First-principles data

Experimentally, unstrained Cu (Fm-3m) has a volume of 11.60 Å³/atom (diffraction). GFN1-xTB (tight binding) predicts that fcc copper (uniaxial strain ε = +1% along [110]) has a volume of 14 A^3/atom.
HSE06 predicts that ordered Mo0.75W0.25 (space group Pm-3n, #223) has a volume of 16 A^3/atom.
HISS gives PbRuTeO6 (space group P312) (-1% biaxial strain in the (0001) plane) a largest atomic spin magnetic moment of 1.367 μ_B, an E_strained − E_unstrained of 2.821 meV atom⁻¹ and an average in-plane normal stress (+ tensile, − compressive) of -3.221 GPa.
HSE06 predicts that NbRuSi (space group P-6m2) (+3% biaxial strain in the (10-10) plane, other dimensions held) (remark: without LO-TO splitting) has a highest-frequency Γ mode without LO–TO splitting of 343 cm-1.
r2SCAN gives HgSnF6 (space group R-3) (remark: without LO-TO splitting) a highest-frequency Γ mode without LO–TO splitting of 590 cm-1.
LDA gives In3NPAs (space group P3m1, #156) a density of states within about 0.2 eV of the Fermi energy of 0.121 states/eV per atom.
vdW-DF3-opt2 predicts that ordered GaP0.2As0.6Sb0.2 (space group R3m, #160) has a formation enthalpy of -0.3 eV per atom.
PBEsol predicts that ordered Sr0.5Ca0.5Cd (space group Fm-3m, #225) has a density of states within about 0.2 eV of the Fermi energy of 0.685 states/eV per atom, a mean Fermi speed of 5.917 10⁵ m/s, a Voigt–Reuss–Hill shear modulus of 17.53 GPa, an aggregate Young's modulus Y (VRH) of 44.39 GPa, a stiffness matrix element C11 of 45.32 GPa and a stiffness matrix element C12 of 24.70 GPa.
r2SCAN+SOC gives Ag2GeTe2S (space group Cmc2_1, #36) a formation enthalpy of -0.1 eV per atom.
DD-RSH-CAM predicts that Ga2AlBP4 (space group Amm2, #38) (uniaxial strain ε = -3% along [010]) has a calculated Eg of 1.5 eV.
HISS gives Ti3Cr2Si2C7 (space group R3m, #160) a magnetization M of 0.3 μ_B/atom.
LDA gives ordered In0.6Ga0.4As (space group R3m, #160) a volume of 26 A^3/atom.
LDA predicts that TiAuIn (space group F-43m) has a bulk modulus B0 of 132 GPa.
When unstrained CdS (zincblende, F-43m) is measured, the band gap is 2.4 eV (300 K, direct). TPSS predicts that zinc-blende cadmium sulphide (space group F-43m, #216) (-0.5% (110) biaxial strain) has a calculated direct band gap of 1.267 eV.
r2SCAN gives CsIrO2 (space group P-3m1, #164) a static relative permittivity of 14.
r2SCAN+D3(BJ) gives Ti3ZnN2 (space group P6_3/mmc, #194) a formation enthalpy of -1.5 eV per atom.
Experimentally, unstrained ZnS (2H, P63mc) has a band gap of 3.91 eV (2 K, gap at Gamma). WC gives wurtzite ZnS (space group P63mc) (-0.8% uniaxial strain along [11-20]) a calculated direct band gap of 2.022 eV.
As measured, LiZnAs (F-43m) has a band gap of 1.5 eV (direct). MS-PBEl predicts that half-Heusler LiZnAs (space group F-43m) has a calculated Eg of 0.8 eV.
PBEsol predicts that TiRu2Pt2Al3 (space group P4mm, #99) (remark: without LO-TO splitting) has a highest-frequency Γ mode without LO–TO splitting of 421 cm-1.
r2SCAN predicts that YHfNbO6 (space group P-31c, #163) has a lowest zone-center optical phonon frequency (negative if imaginary) of 54.60 cm-1, a direction-averaged optical dielectric constant of 4.383, a long-wavelength index of refraction (isotropic average) of 2.094 and an optical anisotropy Δn (ne − no) of -0.233.
SevenNet-l3i5 (machine-learned potential) predicts that HfZr2Ni3 (space group P4/mmm, #123) has a highest zone-center phonon frequency of the computed cell of 197.9 cm-1.
r2SCAN+SOC gives In5AlAs2Sb4 (space group P3m1, #156) ((0001)-plane biaxial strain: +2%, cell clamped out of plane) an E_strained − E_unstrained of 8.744 meV atom⁻¹ and an average in-plane normal stress (+ tensile, − compressive) of 2.100 GPa.
r2SCAN predicts that ordered AuBS0.5TeSe0.5 (space group C2, #5) (remark: without LO-TO splitting) has a highest-frequency Γ mode without LO–TO splitting of 613 cm-1.
PBEsol gives SrPdF6 (space group Fm-3m) a lowest zone-center optical phonon frequency (negative if imaginary) of -39.62 cm-1, a direction-averaged optical dielectric constant of 2.276, a long-wavelength index of refraction (isotropic average) of 1.509 and an optical anisotropy Δn (ne − no) of 0.000.